First-principles data

Fe₂Co₃NiGe₂ (Pn3̄m) was studied in r2SCAN, where its largest atomic magnetic moment equals 3.10 Bohr magnetons, its saturation magnetization equals 1.40 T, its absolute spin polarisation at the Fermi level equals 22 % and its energy of the lowest non-ferromagnetic order relative to the ferromagnetic state equals 180 meV per magnetic atom.

Cs2MnCl4 (P21/m) was studied in PBE, where its largest atomic magnetic moment equals 4.13 Bohr magnetons, its saturation magnetization equals 0.00 T and its energy of the lowest non-ferromagnetic order relative to the ferromagnetic state equals -1 meV per magnetic atom. As measured, Cs2MnCl4 (α (low-temperature, K2NiF4 type), I4/mmm) has an ordered moment of 4.9 μB (for Mn, 4.2 K, neutron diffraction).

Eu2CdAs2 (Cmc21) was studied in r2SCAN, where its largest atomic magnetic moment equals 6.86 Bohr magnetons, its saturation magnetization equals 1.20 T, its absolute spin polarisation at the Fermi level equals 99 % and its energy of the lowest non-ferromagnetic order relative to the ferromagnetic state equals 8 meV per magnetic atom. In experiments on it, the ordered moment is 7 μB (single crystal, for Eu, 1.8 K, magnetization saturated at about 3 T).

Within HSE06, Cr3WO6 (R3) is found to have a largest atomic magnetic moment of 2.52 Bohr magnetons and a saturation magnetization of 0.00 T.

Eu4Sb2O (I4/mmm) was studied in r2SCAN, where its largest atomic magnetic moment equals 6.83 Bohr magnetons, its saturation magnetization equals 1.63 T, its absolute spin polarisation at the Fermi level equals 100 % and its energy of the lowest non-ferromagnetic order relative to the ferromagnetic state equals 5 meV per magnetic atom.

Within r2SCAN, PrCo₂Ni₃ (Pmma) (remark: 4f moments left out) is found to have a largest atomic magnetic moment of 1.75 Bohr magnetons, a saturation magnetization of 0.59 T and an absolute spin polarisation at the Fermi level of 44 %.

Within r2SCAN, GdZrH4 (P4/mmm) is found to have a largest atomic magnetic moment of 6.89 Bohr magnetons, a saturation magnetization of 1.31 T, an absolute spin polarisation at the Fermi level of 21 % and an energy of the lowest non-ferromagnetic order relative to the ferromagnetic state of 8 meV per magnetic atom.

Within PBE, LiFe₃O₅ (P2₁) is found to have a largest atomic magnetic moment of 3.21 Bohr magnetons, a saturation magnetization of 0.00 T and an energy of the lowest non-ferromagnetic order relative to the ferromagnetic state of -650 meV per magnetic atom.

Ba₄Co₃O₉ (Cm) was studied in r2SCAN+U, where its largest atomic magnetic moment equals 2.91 Bohr magnetons, its saturation magnetization equals 0.00 T and its energy of the lowest non-ferromagnetic order relative to the ferromagnetic state equals -19 meV per magnetic atom.

TlNbF3 (Pm-3m) was studied in r2SCAN, where its largest atomic magnetic moment equals 1.46 Bohr magnetons, its saturation magnetization equals 0.00 T and its energy of the lowest non-ferromagnetic order relative to the ferromagnetic state equals -13 meV per magnetic atom.

EuBO₃ (R3̄c) was studied in r2SCAN, where its largest atomic magnetic moment equals 5.98 Bohr magnetons, its saturation magnetization equals 1.11 T and its energy of the lowest non-ferromagnetic order relative to the ferromagnetic state equals 2 meV per magnetic atom.

VO2 (Fd-3m) was studied in r2SCAN+U, where its largest atomic magnetic moment equals 0.81 Bohr magnetons, its saturation magnetization equals 0.17 T, its absolute spin polarisation at the Fermi level equals 100 % and its energy of the lowest non-ferromagnetic order relative to the ferromagnetic state equals 50 meV per magnetic atom.

Within r2SCAN+U, CaMn₃B₈O₁₆ (P1) (remark: the magnetic order is undecided) is found to have a largest atomic magnetic moment of 4.26 Bohr magnetons, a saturation magnetization of 0.24 T and an energy of the lowest non-ferromagnetic order relative to the ferromagnetic state of -5 meV per magnetic atom.

Gd₂Cu₁₀P₇ (P3̄m1) was studied in r2SCAN (remark: the magnetic order is undecided), where its largest atomic magnetic moment equals 7.01 Bohr magnetons, its saturation magnetization equals 0.00 T, its absolute spin polarisation at the Fermi level equals 0.0 % and its energy of the lowest non-ferromagnetic order relative to the ferromagnetic state equals -3 meV per magnetic atom.

ZrMnCu₂Be₂ (Cmmm) was studied in r2SCAN, where its largest atomic magnetic moment equals 3.33 Bohr magnetons, its saturation magnetization equals 0.00 T, its absolute spin polarisation at the Fermi level equals 0.0 % and its energy of the lowest non-ferromagnetic order relative to the ferromagnetic state equals -99.1 meV per magnetic atom.

Within r2SCAN+U+rVV10, Cr₂SiO₄ (Fddd) is found to have a largest atomic magnetic moment of 2.98 Bohr magnetons, a saturation magnetization of 0.00 T and an energy of the lowest non-ferromagnetic order relative to the ferromagnetic state of -154 meV per magnetic atom.

MnNiP (P6̄2m) was studied in LDA, where its largest atomic magnetic moment equals 1.00 Bohr magnetons, its saturation magnetization equals 0.00 T, its absolute spin polarisation at the Fermi level equals 0.0 % and its energy of the lowest non-ferromagnetic order relative to the ferromagnetic state equals -17 meV per magnetic atom.

Within HSE06, NiO (P6₃/mmc) is found to have a largest atomic magnetic moment of 1.67 Bohr magnetons, a saturation magnetization of 0.00 T and an energy of the lowest non-ferromagnetic order relative to the ferromagnetic state of -82 meV per magnetic atom. Measurements on NiO (Fm-3m) find an ordered moment of 1.9 μB (for Ni).

Within PBE, SrMn₂SiP (P4/mmm) is found to have a largest atomic magnetic moment of 1.65 Bohr magnetons, a saturation magnetization of 0.00 T, an absolute spin polarisation at the Fermi level of 0.0 % and an energy of the lowest non-ferromagnetic order relative to the ferromagnetic state of -10 meV per magnetic atom.

Within r2SCAN+rVV10, GdO(NO₃) (Aem2) is found to have a largest atomic magnetic moment of 6.84 Bohr magnetons, a saturation magnetization of 0.00 T and an energy of the lowest non-ferromagnetic order relative to the ferromagnetic state of -4 meV per magnetic atom.

LiNi₂FeO₄ (P2/m) was studied in r2SCAN+U, where its largest atomic magnetic moment equals 3.93 Bohr magnetons, its saturation magnetization equals 0.81 T and its energy of the lowest non-ferromagnetic order relative to the ferromagnetic state equals -97 meV per magnetic atom.

Within r2SCAN+U, Ni₂F₅ (P1̄) is found to have a largest atomic magnetic moment of 1.65 Bohr magnetons and a saturation magnetization of 0.00 T.

Within r2SCAN+rVV10, LiFeP₂S₆ (C2) is found to have a largest atomic magnetic moment of 3.77 Bohr magnetons, a saturation magnetization of 0.00 T and an energy of the lowest non-ferromagnetic order relative to the ferromagnetic state of -43 meV per magnetic atom.

Within r2SCAN+U, V₂O₃ (P2₁/m) is found to have a largest atomic magnetic moment of 1.50 Bohr magnetons, a saturation magnetization of 0.00 T and an energy of the lowest non-ferromagnetic order relative to the ferromagnetic state of -15 meV per magnetic atom. When V2O3 (monoclinic) is measured, the ordered moment is 1.2 μB (for V, low-temperature phase).